Computed values

InAl4N5 in I-4, (100) surface, 3.5 Å film | HISS | computed bandgap energy 1.92 eV; vs measured: Al0.8In0.2N (alloy, P63mc): band gap 4.24 eV (film, along c, 300 K, spectroscopic ellipsometry)